First-principles data

O7 Os1 Ra3 in No. 127 by DFT-r2SCAN -> energy of formation -2.15 eV/atom
Ga7Te10 in R32 by DFT-r2SCAN -> energy of formation -0.41 eV/atom; vs expt.: formation enthalpy = -958 kJ/mol (relying on a tabulated enthalpy of Ga₂Te₃, at 298 K, by the electromotive force method)